formula & space group & case & method & remark & result & measured \\
\hline
CeFeCoGe2 & I-4m2 & (100) surface, 8.0 Å film & PBE & doubtful & density of states within about 0.2 eV of the Fermi energy 1.028 states/eV per atom & - \\
molybdenum mononitride & No. 194 & neutral O in an interstitial position (O_i), 32-atom simulation cell & PBE & - & largest host-atom relaxation distance 0.515 Å & - \\
Pb3S2Se & Immm & (001) surface, 19.0 Å film & PBEsol & - & γ_surf 0.5 J m⁻² & - \\
LiZnP & F-43m & - & r²SCAN & - & average volume per atom 15 Å3/atom & volume 16.08 Å³/atom (diffraction) \\
SnHgCO & No. 160 & neutral Hg vacancy (VHg), 64-atom simulation cell & PBE & doubtful: the moment doesn't fit the electron count, so bands are partly filled on this k-mesh & net spin magnetisation per cell 1.16 Bohr magnetons; largest single-site spin moment (m_max) 0.527 Bohr magnetons & - \\
3R-moly disulfide & No. 160 & - & rev-vdW-DF2 & - & calculated lowest direct band-gap energy E_dir 1.709 eV & - \\
B2PN & No. 115 & neutral B vacancy (VB), 32-atom simulation cell & PW91 & - & calculated largest gap near EF 0.363 eV; calculated HOMO-LUMO gap 0.000 eV & - \\
Mn3Sn & P63/mmc & (0001) surface, 4.3 Å film & PBE & - & electron work function 4.2 eV & - \\
Mo2CuAl5 intermetallic & No. 123 & neutral Al antisite on the Mo site (AlMo) (next to 12 Al), 32-atom supercell, elemental reference states & PBEsol & doubtful: it includes the strain energy of another functional's geometry & defect formation energy 1.9 eV & - \\
ZrSnS4 (zirconium tin sulfide) & No. 10 & sheet, number of layers: 3 & HSE06 & - & VBM depth below vacuum 7.2 eV & - \\
VMoN2 (vanadium molybdenum nitride) & No. 187 & (11-20) facet, d_slab = 4.2 Å & LDA & doubtful: it includes the strain energy of another functional's geometry & γ_surf 3.2 J m⁻² & - \\
Li2AgNbS4 (lithium silver niobium sulfide) & No. 111 & - & PBE & - & average high-frequency dielectric constant 3.702; isotropically averaged refractive index n(λ → ∞) 1.924; signed birefringence (nε − nω) 0.299 & - \\